Computed values

Crystal & Symmetry & System & Method & Remark & Result & measured \\
\hline
Al₂GaBN₄ & Pmm2 & - & rev-vdW-DF2 & - & computed minimum direct band gap 2.095 eV & - \\
Mn₃Ba₂As₂O₂ & I4̄m2 & -3% axial strain in the [110] direction & MACE-MPA-0 (machine-learned potential) & - & volume 20.8 Å3/atom & - \\
NbMoS₂Se₂ & P3m1 & - & GFN1-xTB (tight binding) & - & mean density of states in a window of roughly ±0.2 eV centred on E_F 0.784 states/eV per atom & - \\
GeY₂S₄ & I4̄m2 & - & LDA & - & harmonic average of the effective mass of holes over crystal directions 0.457 m₀ & - \\
hcp metallic silver & P6₃/mmc & (101̄0) in-plane biaxial strain of +2.4%, no out-of-plane cell relaxation & PBEsol & without LO-TO splitting & top zone-centre optical mode 151 cm^-1 & - \\
BaGeF₆ (barium fluorogermanate) & R3̄m & - & PBE & - & volume 14.6 Å3/atom & volume 13.63 Å³/atom (diffraction) \\
CoMn₃ & P4/mmm & +3% (001) biaxial strain & PBE & doubtful & out-of-plane strain normal to (001) -2.340 % & - \\
TaTiBa₂O₆ & P4/mmm & - & PBE & - & mean density of states in a window of roughly ±0.2 eV centred on E_F 0.212 states/eV per atom & - \\
tetragonal WSi2 & I4/mmm & - & optB88-vdW & without LO-TO splitting & top zone-centre optical mode 423 cm^-1 & WSi2 (I4/mmm): highest zone-centre phonon 450 cm⁻¹ (film, Raman scattering) \\
ZrSe₂ (zirconium(IV) selenide) & Pca2₁ & - & rVV10 & - & ΔH_f -1.20 eV per atom & - \\
Al₂YLaO₆ & R32 & -2% axial strain in the [0001] direction & HSE06@PBE & - & computed minimum direct band gap 6.711 eV & - \\
ordered Ge₀.₅Si₀.₅O₂ & Cmmm & - & PBEsol & doubtful & computed energy band gap 3.04 eV & - \\
ordered ZnSn₀.₅Ge₀.₅O₃ & R3 & at 16 GPa & LDA & - & computed energy band gap 1.96 eV & - \\
Ta₂S₅ & Cmmm & at 1.5 GPa & r2SCAN & - & d_max from S to its first coordination shell 2.524 Å; dilatation ΔV/V -2.173 % & - \\
MnS (manganous sulfide) & Cmc2₁ & lattice fixed to that of MnSe & BLYP+U & - & total magnetic moment per atom 0.00 μB/atom & - \\
CrBr₃ (chromic bromide) & - & sheet & MACE-MPA-0 (machine-learned potential) & - & min. optical phonon freq. at Γ (imag. as negative) 63.94 cm^-1 & - \\
ordered W₀.₅Mo₀.₅N & P3m1 & P3m1 configuration, 12% heteroatomic pairs & r2SCAN & - & volume 10.1 Å3/atom & - \\
In2GaAlS6 & P-6m2 & - & PBE & - & computed minimum direct band gap 0.418 eV & - \\
ordered ZrTa₀.₅Nb₀.₅Si₂ & P2/m & - & r2SCAN & - & mean density of states in a window of roughly ±0.2 eV centred on E_F 0.558 states/eV per atom & - \\
B2 PdLi & - & - & SevenNet-l3i5 (machine-learned potential) & - & Hill shear modulus 19.69 GPa; Young's modulus (Voigt–Reuss–Hill average) 53.32 GPa; elastic stiffness constant C11 66.57 GPa; elastic stiffness constant C12 58.04 GPa; elastic stiffness constant C44 47.14 GPa; Poisson's ratio (Voigt–Reuss–Hill average) 0.354 & - \\
ordered YGaAl₀.₅In₀.₅N₃ & P1 & -0.75% axial strain in the [001] direction & HSE06@PBE & - & computed energy band gap 3.55 eV & - \\
Cd₃SeTe₂ & I4̄m2 & - & MACE-MPA-0 (machine-learned potential) & - & volume 34.5 Å3/atom & - \\
Zn₂CdO₃ & Cm & strained +0.75% in shear between [100] and [010] & LDA & - & energy relative to the unstrained structure 0.057 meV per atom; shear stress 0.191 GPa & - \\
LaNbO₄ (lanthanum orthoniobate) & P4̄m2 & - & PET-OMAD-S (machine-learned potential) & - & volume 12.6 Å3/atom & LaNbO4 (C2/c): volume 13.95 Å³/atom (diffraction) \\